Calculated properties

## monoclinic Au1 Cl1 I2 Rb4 in P2/m, No. 10, S on the Cl site (SCl), 1 in 4
revM11 results
calculated gap between filled and empty levels: 6.617 eV
net spin moment of the cell: 1 μB

## orthorhombic ordered MgHfSb0.25As0.75 in Amm2, No. 38
BLYP results
remark: doubtful: it includes the strain energy of another functional's geometry
energy of mixing from MgHfSb and MgHfAs in the I4/mmm structure: 13.96 meV/atom

## dehydroxylated pyrophyllite (Al2Si4O11) in P-1, sheet, 2 layers
r²SCAN+D3(BJ) results
ionization potential: 7.27 eV

## tetragonal Hf1 Ir9 Sc2 in P4/mmm, No. 123, neutral Sc vacancy (VSc), 24-atom cell
r2SCAN results
mean outward shift of the defect site's first shell of neighbours: -0.101 Å
largest shift of a host atom: 0.164 Å

## tetragonal Al8 Fe4 Zr1 in I4/mmm, No. 139, neutral Fe on the Al site (FeAl) (12-fold site), 26-atom cell
HSE06 results
density of states within about 0.4 eV of the Fermi level: 0.303 states/eV per atom
spin polarisation near the Fermi level: -15.04 %
net spin moment of the cell: 19.52 μB
largest spin moment on one atom: 2.923 μB

## HfTa3Si2 in Fmm2, (110) surface, 6.6 Å film
HISS+SOC results
calculated band gap: 0.00 eV

## β-TaNO (110) in P2_1/c, No. 14, 10.5 Å film
HSE12 results
calculated smallest direct gap: 3.262 eV
lab value: bulk TaNO (P21/c): smallest direct gap 2.67 eV (powder, optical)

## orthorhombic ordered Cd0.25Hg0.75S0.5Se0.25Te0.25 in Amm2, No. 38
rVV10 results
remark: doubtful: it includes the strain energy of another functional's geometry
energy of mixing from Cd4S2SeTe and Hg4S2SeTe in the Amm2 structure: 6.504 meV/atom